Computed values

1. LiLaO2 [C2/m]: PBEsol me* 0.56 m0
2. ordered Hf0.5Zr0.5O2 [P21/c, #14]: r²SCAN (remark: doubtful: it includes the strain energy of another functional's geometry) total energy with respect to the Pc structure 29.98 meV per atom
3. SrPbZrTiO6 [Pmm2, #25], +3% uniaxial strain along [001], other dimensions held: PBE (remark: doubtful) me* 0.89 m0
4. Pt3CoAl4 [R3, #146]: PBEsol crystal density 11.28 g/cm³, mean nearest-neighbor separation 2.488 angstrom, lattice constant a 6.807 angstrom, unit cell dimension c 8.278 angstrom, average distance from the Co site to its 7 nearest neighbors 2.547 angstrom
5. rhodium ditelluride [Pnnm, #58]: PBEsol average DOS within approximately ±0.2 eV of the Fermi level 0.726 states/eV per atom
6. Co3CuIn2 [P-6m2, #187], at 12 GPa: PBEsol average DOS within approximately ±0.2 eV of the Fermi level 1.429 states/eV per atom, spin polarization near the Fermi level -69.86 %, maximum spin magnetic moment on a single atom 1.177 μB
7. GaAl5P6 [Cm]: LDA hole effective mass mh* harmonically averaged over directions 0.308 m0
8. CoNiAl2 [Pmn21], on the lattice of CoNiSi2: PBEsol average DOS within approximately ±0.2 eV of the Fermi level 0.607 states/eV per atom, spin polarization near the Fermi level -1.34 %, maximum spin magnetic moment on a single atom 0.258 μB
9. HfSSe [P3m1, #156], +1% biaxial strain in the (0001) plane: HSE06 theoretical band gap Eg 1.38 eV
10. InGaAlSb3 [Cm, #8]: PBEsol (remark: doubtful: the gap is so narrow that the bands may be inverted) me* 0.02 m0
11. Al5BN6 [P3m1, #156], at 2.5 GPa: r²SCAN volume change -1.086 %
12. ordered PbS0.5Se0.5 [R-3m, #166]: PET-OMat-S (machine-learned potential) average volume per atom 28.5 Å³ per atom
13. mercury telluride [F-43m, #216], at 1 GPa: PBE+D3 (remark: without LO-TO splitting) highest-frequency Γ mode without LO–TO splitting 116 1/cm [experiment: HgTe (zinc blende, F-43m): highest zone-centre phonon 116 cm⁻¹ (film, 1.5 K, resonant Raman scattering)]
14. yttrium oxide [P21/m, #11], +0.75% biaxial strain in the (010) plane: MACE-MPA-0 (machine-learned potential) average volume per atom 14.2 Å³ per atom [experiment: unstrained Y2O3 (Ia-3): volume 14.81 Å³/atom (diffraction)]
15. AgScSTe [P1]: PBE crystal density 4.489 g/cm³, mean nearest-neighbor separation 2.572 angstrom, lattice constant a 7.531 angstrom, unit-cell edge length b 7.552 angstrom, unit cell dimension c 8.665 angstrom, average distance from the Sc site to its 4 nearest neighbors 2.635 angstrom
16. cubic barium stannate: SevenNet-l3i5 (machine-learned potential) bulk modulus B 139 GPa [experiment: bulk modulus 146 GPa (cubic, ceramic)]